Simulation summary

| Crystal | Symmetry | Theory | Result | experiment |
|---|---|---|---|---|
| AlMnSi2 | Cmcm | r²SCAN | bulk modulus 163 GPa | - |
| ScSb3S6 | Pmn21 | r²SCAN+rVV10 | volume 23.3 Å³/atom | - |
| Ca2La2N6NiTi2 | I4/mmm | r²SCAN | bulk modulus 132 GPa | - |
| NiMoO4 | I41md | r²SCAN+U | largest atomic moment 1.67 μB; magnetisation 0.36 T; lead of parallel spins over the best other order 1 meV per magnetic atom | NiMoO4 (C2/m): ordered moment = 1.45 μB (for Ni, 1.5 K, neutron powder diffraction) |